[PET-MAD-S 1.6 (machine-learned potential)] AlCuTi2 (I4/mmm, tetragonal): bulk modulus K = 119 GPa
[DFT (r2SCAN)] Al2InN4Sc (P4mm, tetragonal) (remark: doubtful): effective mass of electrons = 0.33 m₀
[DFT (PBEsol)] Ca2Si (Fm-3m, cubic): Voigt–Reuss–Hill shear modulus = 25.45 GPa, aggregate Young's modulus Y (VRH) = 62.70 GPa, elastic stiffness constant C11 = 85.45 GPa, elastic stiffness constant C12 = 15.75 GPa, elastic stiffness constant C44 = 20.58 GPa
[DFT (PBE)] fluorite-type H2Lu, at 4 GPa: volume per atom = 10 Å3/atom; vs measured: H2Lu (Fm-3m) at ambient pressure: volume 10.62 Å³/atom (diffraction)